Simulation summary

crystal  symmetry  system  measured  functional  remark  result
N-phase sodium niobate  -  -  volume 11.93 Å³/atom (84 K, diffraction)  PBEsol  -  cell volume per atom 11.9 Å^3/atom
W3MoS8  Imm2  -  Mo0.25W0.75S2 (alloy, P63/mmc): band gap 2.27 eV (1 layer, 300 K, scanning tunnelling spectroscopy)  LDA  -  calculated min. direct gap 1.552 eV
TaZrCN  R3m  -  -  SCAN  -  density of states N(E) averaged over approximately E$_{F}$ ± 0.2 eV 0.282 states/eV per atom; average Fermi velocity 7.876 10⁵ m/s
ZrTiVN$_{3}$  P3m1  using the ZrTiNbN$_{3}$ cell parameters  -  PBE  -  density of states N(E) averaged over approximately E$_{F}$ ± 0.2 eV 0.582 states/eV per atom
ordered In$_{0.75}$Ga$_{0.25}$Se  I422  under biaxial strain of +2.4% in the (110) plane  -  PBEsol  -  calculated E$_{gap}$ 0.00 eV
ordered KCl$_{0.5}$I$_{0.5}$  R$\bar{3}$m  -  -  HSE06@PBE  -  calculated E$_{gap}$ 4.96 eV
Sn$_{4}$PbGeSe$_{6}$  C2/m  -  -  r2SCAN  -  theoretical density 6.328 g/cm^3; average nearest-neighbour interatomic distance 2.895 Å; a-axis length 21.85 Å; b 4.227 Å; cell length c 7.409 Å; angle between the a and c axes of the conventional cell 109.5 degrees
CuBiS2  R3m  on the lattice of CuBiSe2  -  PBE  -  average nearest-neighbour interatomic distance 2.578 Å; avg. 1NN shell distance (S site) 2.686 Å
Gd$_{5}$V$_{2}$B$_{7}$  Cmmm  -  -  PBE+U  -  largest atomic spin magnetic moment 6.990 Bohr magnetons
Al2BiBr  Cm  -  -  r2SCAN+D3(BJ)-ATM  doubtful  conduction-band effective mass 0.31 mₑ
LiAuCuIn  F$\bar{4}$3m  -  -  PBEsol  -  enthalpy of formation -0.29 eV per atom
WHf$_{3}$O$_{8}$  Cmmm  -  -  PBE  doubtful  density of states N(E) averaged over approximately E$_{F}$ ± 0.4 eV 0.518 states/eV per atom
InGaPAs  Pmm2  -  -  PBE  -  cell volume per atom 25.0 Å^3/atom
AlNbC$_{2}$  P6$_{3}$mc  -  -  WC  -  conduction-band effective mass 0.49 mₑ
ordered SrI$_{0.25}$Br$_{1.75}$  Cm  using the Ca$_{4}$IBr$_{7}$ cell parameters  -  r2SCAN  -  conduction-band effective mass 0.76 mₑ
RbLaIrO$_{4}$  I4mm  -  -  PBE  -  a-axis length 3.982 Å; cell length c 12.83 Å; theoretical density 7.846 g/cm^3; average nearest-neighbour interatomic distance 2.154 Å; d$_{min}$(Rb–first shell) 2.578 Å; maximum first-shell Rb–neighbour separation r$_{max}$ 2.891 Å